Computed values

Formula & Space group & measured & Functional & Bulk modulus [GPa] \\
\hline
copper sulfide CuS2 & C2/m & CuS2 (Pa-3): bulk modulus 99 GPa (powder, synchrotron X-ray diffraction in a diamond anvil cell to 29.6 GPa) & DFT (r2SCAN) & 80 \\
Mg3In8 & C2/m & - & DFT (r2SCAN) & 45 \\
Au2CuSn intermetallic & R3m & - & DFT (r2SCAN) & 101 \\
Nb5Se2S2 & C2/m & - & DFT (r2SCAN) & 130 \\
Zr5Ge3Si & P63/mcm & - & DFT (r2SCAN) & 131 \\
Ti4GeC2Sb & P-6m2 & - & DFT (r2SCAN) & 155 \\
YPt9Sn2 & P4/mmm & - & DFT (r2SCAN) & 208 \\
Ti2CoIr2AgAl2 & P-4m2 & - & DFT (r2SCAN) & 195 \\
Rb6OCl4 & R-3c & - & r2SCAN+rVV10 & 17 \\
Ca3Mg2Al7 & R-3m & - & DFT (r2SCAN) & 56 \\
La2OTe2 & Ibam & - & r2SCAN+rVV10 & 64 \\
chromium cobalt boride Cr2CoB2 & P4/mbm & - & DFT (r2SCAN) & 255 \\
Y2CSb & P63/mmc & - & DFT (r2SCAN) & 90 \\
ScMg14Zn intermetallic & P4/mmm & - & DFT (r2SCAN) & 42 \\
Ca3Al3NbSi2O14 & P321 & - & DFT (r2SCAN) & 113 \\
ScGaTeO6 & P-31c & - & DFT (r2SCAN) & 178 \\